{"formula": "Y₅Co₂Ir", "sg": "No. 140", "xc": "DFT-r2SCAN", "cell volume per atom [Å3/atom]": 23}
{"formula": "Ba3AuBi3", "sg": "Imm2", "xc": "r²SCAN+rVV10", "cell volume per atom [Å3/atom]": 38}
{"formula": "CaAu", "sg": "No. 62", "xc": "DFT-r2SCAN", "cell volume per atom [Å3/atom]": 25}
{"formula": "Y₄Pt₃Ga₁₆", "sg": "No. 123", "xc": "DFT-r2SCAN", "cell volume per atom [Å3/atom]": 18}
{"formula": "Nb₂Ga", "sg": "No. 140", "xc": "DFT-r2SCAN", "cell volume per atom [Å3/atom]": 17}
{"formula": "Na2PbTeSe", "sg": "Cmcm", "xc": "r²SCAN+rVV10", "cell volume per atom [Å3/atom]": 32}
{"formula": "SrAu5Sb2", "sg": "Immm", "xc": "DFT-r2SCAN", "cell volume per atom [Å3/atom]": 23}
{"formula": "RhPSe", "sg": "Pca21", "xc": "DFT-r2SCAN", "cell volume per atom [Å3/atom]": 17}
{"formula": "ZrTiTe", "sg": "No. 62", "xc": "DFT-r2SCAN", "cell volume per atom [Å3/atom]": 20}
{"formula": "K₃Ho₂TmSe₆", "sg": "No. 12", "xc": "r²SCAN+rVV10", "cell volume per atom [Å3/atom]": 28}
{"formula": "(H3O)F", "sg": "Pnma", "xc": "r²SCAN+rVV10", "cell volume per atom [Å3/atom]": 7, "experimental value": "volume = 8.03 Å³/atom (diffraction)"}
{"formula": "Pb₂HoAl₃O₈", "sg": "No. 224", "xc": "DFT-r2SCAN", "cell volume per atom [Å3/atom]": 15, "experimental value": "volume = 14.91 Å³/atom (diffraction)"}
{"formula": "C₅H₁₁CuNO₇S", "sg": "No. 4", "xc": "r²SCAN+rVV10", "cell volume per atom [Å3/atom]": 9, "experimental value": "volume = 9.38 Å³/atom (293 K, diffraction)"}
{"formula": "Pt₂B", "sg": "No. 225", "xc": "DFT-r2SCAN", "cell volume per atom [Å3/atom]": 13}
{"formula": "Y₂MoC₂", "sg": "No. 136", "xc": "DFT-r2SCAN", "cell volume per atom [Å3/atom]": 16}
{"formula": "Hf5NiSb3", "sg": "P63/mcm", "xc": "DFT-r2SCAN", "cell volume per atom [Å3/atom]": 20}
{"formula": "Hf₂Ni₂Cu₃", "sg": "No. 12", "xc": "DFT-r2SCAN", "cell volume per atom [Å3/atom]": 14}
{"formula": "Gd₂W₃O₁₂", "sg": "No. 32", "xc": "DFT-r2SCAN", "cell volume per atom [Å3/atom]": 17}
{"formula": "Sc₄CNS₂", "sg": "No. 164", "xc": "DFT-r2SCAN", "cell volume per atom [Å3/atom]": 15}
{"formula": "LaPdIn₂", "sg": "No. 63", "xc": "DFT-r2SCAN", "cell volume per atom [Å3/atom]": 24, "experimental value": "volume = 23.24 Å³/atom (diffraction)"}
{"formula": "Ba₂BiScO₆", "sg": "No. 225", "xc": "DFT-r2SCAN", "cell volume per atom [Å3/atom]": 15}
{"formula": "C₅H₄NBr₃", "sg": "No. 12", "xc": "r²SCAN+rVV10", "cell volume per atom [Å3/atom]": 16, "experimental value": "volume = 15.90 Å³/atom (133 K, diffraction)"}
{"formula": "Ca3Pd2As4", "sg": "C2/m", "xc": "DFT-r2SCAN", "cell volume per atom [Å3/atom]": 22}
{"formula": "PrCr4Al8", "sg": "I4/mmm", "xc": "DFT-r2SCAN", "cell volume per atom [Å3/atom]": 17}